Simulation summary

## TlBiTe2 (R-3m), on the r2SCAN+rVV10 structure
DD-RSH-CAM results
calculated smallest direct band-gap energy E$_{g}$,dir: 0.49 eV

## SnBaS$_{2}$ (P2$_{1}$/c), structure relaxed with r2SCAN+rVV10
QSGW results
calculated smallest direct band-gap energy E$_{g}$,dir: 3.31 eV
observed: band gap 2.4 eV (monoclinic)

## double perovskite EuBa$_{2}$SbO$_{6}$
hybrid DFT (HSE06) results
calculated smallest direct band-gap energy E$_{g}$,dir: 3.73 eV

## Pb$_{2}$Nb$_{2}$O$_{15}$Se$_{4}$ (C2/c), using the r²SCAN-relaxed structure
G0W0 from r2SCAN results
calculated smallest direct band-gap energy E$_{g}$,dir: 4.65 eV

## CsCl-type TlBr (Pm-3m)
HSEsol results
calculated smallest direct band-gap energy E$_{g}$,dir: 2.30 eV
observed: smallest direct gap 3.02 eV (CsCl structure, 4.2 K, X6+ to X6-)

## B3 magnesium sulphide, using the r²SCAN-relaxed structure
DD-r2SCANH results
calculated smallest direct band-gap energy E$_{g}$,dir: 5.69 eV

## RbPb2Br5 (I4/mcm)
hybrid DFT (HSE06) results
calculated smallest direct band-gap energy E$_{g}$,dir: 4.16 eV
observed: optical gap 3.51 eV (tetragonal layered, powder, optical absorption spectroscopy)

## β-lithium gallium oxide
r2SCAN0 results
calculated smallest direct band-gap energy E$_{g}$,dir: 6.32 eV
observed: band gap 5.6 eV (orthorhombic)

## olivine-type lithium magnesium phosphate
r2SCANh results
calculated smallest direct band-gap energy E$_{g}$,dir: 7.47 eV

## Pb4Ga4GeS12 (P-421c), on the r2SCAN structure
PBEsol-1/2 results
calculated smallest direct band-gap energy E$_{g}$,dir: 3.11 eV
observed: band gap 2.35 eV (tetragonal, approximate)

## jeppeite (K2Ti6O13) (C2/m)
r2SCANh results
calculated smallest direct band-gap energy E$_{g}$,dir: 4.29 eV
observed: band gap 3.5 eV (powder)

## niobium pentafluoride (C2/m)
HSE06+D3 results
calculated smallest direct band-gap energy E$_{g}$,dir: 7.18 eV

## chalcopyrite ZGP
HSEsol results
calculated smallest direct band-gap energy E$_{g}$,dir: 1.91 eV
observed: smallest direct gap 2.37 eV (chalcopyrite, 298 K)

## chalcopyrite zinc germanium arsenide (I$\bar{4}$2d)
r2SCANh results
calculated smallest direct band-gap energy E$_{g}$,dir: 1.13 eV
observed: band gap 1.15 eV (chalcopyrite, 300 K)

## In4(P2S6)3 (P21/c), on the r2SCAN+rVV10 structure
r2SCANh results
calculated smallest direct band-gap energy E$_{g}$,dir: 2.63 eV

## NiYSb (F$\bar{4}$3m)
PBE0 results
calculated smallest direct band-gap energy E$_{g}$,dir: 2.08 eV

## InCsCl$_{3}$ (I4/m), structure relaxed with r2SCAN+rVV10
an optimally tuned hybrid with spin-orbit coupling results
calculated smallest direct band-gap energy E$_{g}$,dir: 3.79 eV
observed: optical gap 2.9 eV (charge-ordered distorted double perovskite, 300 K, optical absorbance in diamond anvil cell)

## LaSbS$_{2}$Br$_{2}$ (P2$_{1}$/c)
vdW-DF-cx results
calculated smallest direct band-gap energy E$_{g}$,dir: 2.08 eV

## CuCaP$_{2}$O$_{7}$ (P2$_{1}$/c)
DFT (LDA) results
calculated smallest direct band-gap energy E$_{g}$,dir: 0.78 eV

## BiO(IO3) (Pca21), on the r2SCAN+rVV10 structure
B3LYP results
calculated smallest direct band-gap energy E$_{g}$,dir: 4.21 eV

## Tl$_{2}$TeBr$_{6}$ (P4/mnc)
DFT-PBE results
calculated smallest direct band-gap energy E$_{g}$,dir: 2.36 eV
observed: optical gap 2.06 eV (optical)

## δ-caesium lead iodide (Pnma), structure relaxed with r2SCAN+rVV10
LAK results
calculated smallest direct band-gap energy E$_{g}$,dir: 3.02 eV

## Bi6Cu3S10I (Pnma)
PBE0 results
calculated smallest direct band-gap energy E$_{g}$,dir: 2.06 eV

## antifluorite Na2Se (Fm-3m), on the r2SCAN+rVV10 structure
r2SCANh results
calculated smallest direct band-gap energy E$_{g}$,dir: 3.22 eV